Simulation summary

When TaO (space group No. 221) is calculated with GGA-PBE, the mean atomic volume is 12.6 Å^3/atom. In experiments on TaO (Fm-3m), the volume is 10.81 Å³/atom (diffraction).

We ran r2SCAN meta-GGA on Ni6Zn2CN (space group P4/mmm) and found that its mean atomic volume is 10.4 Å^3/atom.

We ran r2SCAN meta-GGA on CrCuSrF7 (space group No. 15) and found that its mean atomic volume is 14.0 Å^3/atom.

When Cl4O3 (space group No. 2) is calculated with r²SCAN+D4, the mean atomic volume is 21.3 Å^3/atom.

When Hf2Be4O (space group P-6m2) is calculated with r2SCAN meta-GGA, the mean atomic volume is 11.8 Å^3/atom.

We ran r2SCAN meta-GGA on Si7B6O23 (space group No. 46) and found that its mean atomic volume is 23.9 Å^3/atom.

When Ir2PaLu (space group No. 26) is calculated with r2SCAN meta-GGA, the mean atomic volume is 20.4 Å^3/atom.

We ran r2SCAN meta-GGA on CuPd2Ni (space group No. 166) and found that its mean atomic volume is 13.3 Å^3/atom.

When FeFr2F7 (space group No. 139) is calculated with r²SCAN+U, the mean atomic volume is 19.0 Å^3/atom.

We ran GGA-PBE on Fe5V2 (space group No. 191) and found that its mean atomic volume is 11.6 Å^3/atom.

When Fe2BaSe4 (space group No. 87) is calculated with r2SCAN meta-GGA, the mean atomic volume is 26.1 Å^3/atom.

We ran r²SCAN0 on α-quartz SiO2 and found that its mean atomic volume is 12.5 Å^3/atom. As measured, it has a volume of 12.58 Å³/atom (298 K, diffraction).

We ran r²SCAN+rVV10 on BiSrNa (space group No. 189) and found that its mean atomic volume is 32.9 Å^3/atom.

We ran r2SCAN meta-GGA on Fe4Na3S6 (space group No. 8) and found that its mean atomic volume is 21.4 Å^3/atom.

When NiRbCl3 (space group No. 221) is calculated with GGA-PBE, the mean atomic volume is 23.1 Å^3/atom. Experiment gives NiRbCl3 (P63/mmc) a volume of 24.74 Å³/atom (diffraction).

We ran GGA-PBE on RhMnSb (space group No. 129) and found that its mean atomic volume is 17.7 Å^3/atom. As measured, RhMnSb (F-43m) has a volume of 19.34 Å³/atom (diffraction).

When InPtCa (space group No. 62) is calculated with GGA-PBE, the mean atomic volume is 22.9 Å^3/atom. Experiment gives it a volume of 22.16 Å³/atom (diffraction).

We ran r²SCAN+rVV10 on AuRbBr4 (space group No. 14) and found that its mean atomic volume is 32.6 Å^3/atom. When AuRbBr4 (P21/c) is measured, the volume is 33.87 Å³/atom (diffraction).

When Fe3NiO5F (space group No. 33) is calculated with r²SCAN+U, the mean atomic volume is 10.7 Å^3/atom.

When Fe2LiSbO6 (space group No. 31) is calculated with r²SCAN+U, the mean atomic volume is 10.7 Å^3/atom.

When LuB3O6 (space group No. 146) is calculated with GGA-PBE, the mean atomic volume is 8.2 Å^3/atom.

We ran r2SCAN meta-GGA on FrAsS2 (space group Cc) and found that its mean atomic volume is 36.8 Å^3/atom.

We ran r²SCAN+rVV10 on TlCl3 (space group No. 12) and found that its mean atomic volume is 27.7 Å^3/atom.

We ran HSEsol on alpha-Zn2BaAs2 (space group No. 62) and found that its mean atomic volume is 22.6 Å^3/atom. When Zn2BaAs2 (Pnma) is measured, the volume is 23.19 Å³/atom (diffraction).

When SbBrF2 (space group No. 5) is calculated with PBE+D3, the mean atomic volume is 24.7 Å^3/atom.

When NbRb2OCl5 (space group No. 107) is calculated with r²SCANh, the mean atomic volume is 27.8 Å^3/atom.

We ran GGA-PBE on ScHfSi (space group I4/mmm) and found that its mean atomic volume is 20.0 Å^3/atom.

When RuPdF6 (space group No. 148) is calculated with r²SCAN+rVV10, the mean atomic volume is 12.7 Å^3/atom.

We ran HSE06 hybrid DFT on BaGeH3 (space group No. 12) and found that its mean atomic volume is 19.3 Å^3/atom.

We ran r²SCAN+U on Mn3NiO8 (space group No. 166) and found that its mean atomic volume is 10.7 Å^3/atom.

When Au2HgSeS (space group No. 144) is calculated with r²SCAN+rVV10, the mean atomic volume is 25.2 Å^3/atom.

We ran r2SCAN meta-GGA on PaIrIn (space group P-62m) and found that its mean atomic volume is 21.2 Å^3/atom.